First-principles data

We ran r²SCAN on InGa3As4 (P-4m2) and found that its volume is 24.1 Å3/atom.

When PtS2 (P63mc) (+1.6% biaxial strain in the (0001) plane) is calculated with rev-vdW-DF2, the volume is 19.4 Å3/atom. Experiment gives unstrained PtS2 (P-3m1) a volume of 18.26 Å³/atom (diffraction).

When ordered Sr2SeBr0.5Cl1.5 (Cm, no. 8) is calculated with GGA-PBEsol, the volume is 30.2 Å3/atom.

When ReSSe (P3m1, no. 156) is calculated with rVV10 (remark: doubtful: two programs disagree under rVV10), the volume is 19.5 Å3/atom.